Computed values

* Ti-Ni compound TiNi in No. 157: r²SCAN formation energy -0.37 eV/atom; vs expt.: TiNi (CsCl type, Pm-3m): formation enthalpy -15.9 kcal/mol (298 K)
* zinc tantalum oxide (Zn3Ta2O8) in No. 15: r²SCAN formation energy -2.44 eV/atom
* lutetium platinum silicide (LuPt2Si2) in No. 139: r²SCAN formation energy -1.02 eV/atom
* Ti5Ni2Be11 in R-3m: r²SCAN formation energy -0.28 eV/atom
* CsFeSe2 in Ima2: r²SCAN formation energy -0.89 eV/atom
* niobium selenide (Nb9Se) in No. 12: r2SCAN+rVV10 formation energy -0.15 eV/atom
* lithium manganese oxide (Li4Mn5O9) in No. 12: r2SCAN+U formation energy -2.08 eV/atom
* yttrium hafnium oxide (Y4Hf3O12) in No. 2: r²SCAN formation energy -3.88 eV/atom
* lithium chromium technetium oxide (Li3CrTcO5) in No. 1: r2SCAN+rVV10 formation energy -2.17 eV/atom
* thallium hafnium sulfide (Tl2HfS3) in No. 11: r²SCAN formation energy -1.18 eV/atom
* niobium tungsten boride (Nb2WB2) in No. 65: r²SCAN formation energy -0.65 eV/atom
* lithium thallium molybdenum oxide (LiTl3Mo2O8) in No. 186: r²SCAN formation energy -1.84 eV/atom
* Ba-Pt compound BaPt in No. 194: r2SCAN+rVV10 formation energy -0.85 eV/atom
* lithium praseodymium titanium oxide (LiPrTiO4) in No. 129: r²SCAN formation energy -3.29 eV/atom
* rhombohedral LaOF in R-3m: r²SCAN formation energy -4.16 eV/atom; vs expt.: formation enthalpy -4.184 eV/atom (powder, 298 K, oxide melt drop solution calorimetry)
* Cs2AgNbSe4 in I-4: r2SCAN+rVV10 formation energy -1.02 eV/atom
* NaFeSe2 in Pna21: r2SCAN+rVV10 formation energy -0.73 eV/atom
* manganese selenide (MnSe) in No. 63: GGA-PBE formation energy -0.40 eV/atom; vs expt.: MnSe (Fm-3m): formation enthalpy -156 kJ/mol, or -0.811 eV per atom (give or take 0.054, at 298 K, by Knudsen effusion)
* KBePO4 in No. 33: r²SCAN formation energy -2.70 eV/atom
* uranium osmium antimonide (U3Os3Sb4) in No. 220, spin-unpolarized: r2SCAN+rVV10 formation energy -0.17 eV/atom
* titanium oxide (Ti7O9) in No. 12: r²SCAN formation energy -2.93 eV/atom
* potassium vanadium oxide (K4V2O7) in No. 12: r²SCAN formation energy -2.47 eV/atom
* K2AuAlAs2 in P42/m: r²SCAN formation energy -0.65 eV/atom
* Sr2GaO2(BO3) in No. 5: r2SCAN+U formation energy -2.84 eV/atom
* MnZnGe in P4/nmm: r²SCAN formation energy -0.03 eV/atom
* potassium platinum gold carbide (K3PtAuC4) in No. 186: r²SCAN formation energy -0.01 eV/atom
* cobalt oxide (CoO) in No. 136: r2SCAN+U+rVV10 formation energy -1.15 eV/atom; vs expt.: CoO (Fm-3m): formation enthalpy -237.9 kJ/mol
* sodium calcium antimonide (Na2Ca3Sb4) in No. 4: r2SCAN+rVV10 formation energy -0.91 eV/atom
* zirconium aluminum arsenide (Zr4AlAs) in No. 124: r²SCAN formation energy -0.71 eV/atom
* tantalum nickel telluride (TaNiTe) in No. 11: r2SCAN+rVV10 formation energy -0.27 eV/atom
* barium zinc fluoride (Ba2ZnF6) in No. 139: r2SCAN0 formation energy -3.77 eV/atom
* bcc Sb: GGA-PBE formation energy 0.23 eV/atom; vs expt.: Sb (amorphous, IV, explosive): formation enthalpy 2.54 kcal/mol (298 K, relative to crystalline Sb III)